Calculated properties

[SevenNet-l3i5+D3(BJ) (machine-learned potential)] hexagonal C1 Na2 S1 Sr2 (P-6), uniaxially strained by -1.5% along [0001]: mean atomic volume = 21 Å³/atom
[rev-vdW-DF2] hexagonal C1 Ge2 Si1 (P-6m2): mean atomic volume = 22 Å³/atom
[GGA-PBE] hexagonal Au1 Cd1 Sn2 (P-6m2), uniaxially strained by -1.2% along [11-20]: mean atomic volume = 26 Å³/atom
[GGA-PBEsol] hexagonal N3 Nb2 Ta1 (P-6m2), uniaxially strained by -1% along [11-20]: mean atomic volume = 11 Å³/atom
[GGA-PBEsol] In3Li5O4 (Cm): mean atomic volume = 14 Å³/atom
[DFT-LDA] LaFeTe3 (Pm-3m) (remark: doubtful): mean atomic volume = 26 Å³/atom
[GGA-PBE] PbF2 (Fm-3m): mean atomic volume = 18 Å³/atom; vs observed: volume 17.38 Å³/atom (diffraction)
[GGA-PBE] monoclinic Al2 Ga1 In1 Sb4 (Cm): mean atomic volume = 32 Å³/atom
[GGA-PBE] orthorhombic Nb1 Ni1 V1 (Amm2): mean atomic volume = 14 Å³/atom
[PET-OMat-S (machine-learned potential)] trigonal Co1 Mn1 Te2 (P-3m1): mean atomic volume = 20 Å³/atom
[r²SCAN] InNa3Se2 (Pmmm) (remark: doubtful: the k-mesh, or the interpolation on it, may be too coarse): mean atomic volume = 31 Å³/atom
[PET-OMat-S (machine-learned potential)] cubic niobium monocarbide (F-43m), external pressure of 10 GPa: mean atomic volume = 14 Å³/atom; vs observed: NbC (Fm-3m) at ambient pressure: volume 11.16 Å³/atom (diffraction)
[PBE+D3(BJ)] rhombohedral Ag1 Bi1 Br4 (R-3m): mean atomic volume = 29 Å³/atom
[DFT-LDA] tetragonal Br3 Cl3 Ge2 Rb2 (P-4m2): mean atomic volume = 29 Å³/atom
[PET-MAD-S 1.6 (machine-learned potential)] monoclinic In1 Lu3 N4 (C2/m), C2/m chemical order, 42% hetero-pairs: mean atomic volume = 13 Å³/atom
[PET-OMat-S (machine-learned potential)] orthorhombic Ca1 O6 Sr1 Ti2 (Amm2): mean atomic volume = 12 Å³/atom
[GGA-PBEsol] tetragonal Au3 La1 (P4/mmm): mean atomic volume = 22 Å³/atom
[GGA-PBEsol] orthorhombic Ge1 Si3 Ti2 V2 (Pmm2), uniaxially strained by -3% along [001]: mean atomic volume = 14 Å³/atom
[GFN1-xTB (tight binding)] rhombohedral Pb1 Si7 (R3m): mean atomic volume = 24 Å³/atom
[PET-OMat-S (machine-learned potential)] Si5C4Ge (Cm): mean atomic volume = 13 Å³/atom
[PBE+D3(BJ)] monoclinic Mo1 Te4 W1 (P21/m), uniaxially strained by -3.6% along [010]: mean atomic volume = 24 Å³/atom
[GGA-PBEsol] rhombohedral C1 Mo1 Si1 Ta1 (R3m): mean atomic volume = 13 Å³/atom
[CHGNet 0.3.0+D3(BJ) (machine-learned potential)] tetragonal Al1 In1 P2 (P-4m2), -1% (001) biaxial strain: mean atomic volume = 22 Å³/atom
[GGA-PBEsol] CsI (Fm-3m), +3% biaxial strain in the (111) plane: mean atomic volume = 56 Å³/atom; vs observed: unstrained CsI (Pm-3m): volume 47.62 Å³/atom (diffraction)